Simulation summary

Experiment gives MoSSe (P3m1) an optical gap of 1.68 eV (film, 1 layer, photoluminescence).
Task: estimate the HSE03 result for a sheet of MoSSe (P-3m1) (2 layers).
Answer: calculated E_gap 1.60 eV

Experiment gives SiC (F-43m) a band gap of 2.2 eV (β (cubic, diamond-type)).
Task: estimate the HSE06@PBE result for 3C-carborundum (F-43m).
Answer: calculated E_gap 2.26 eV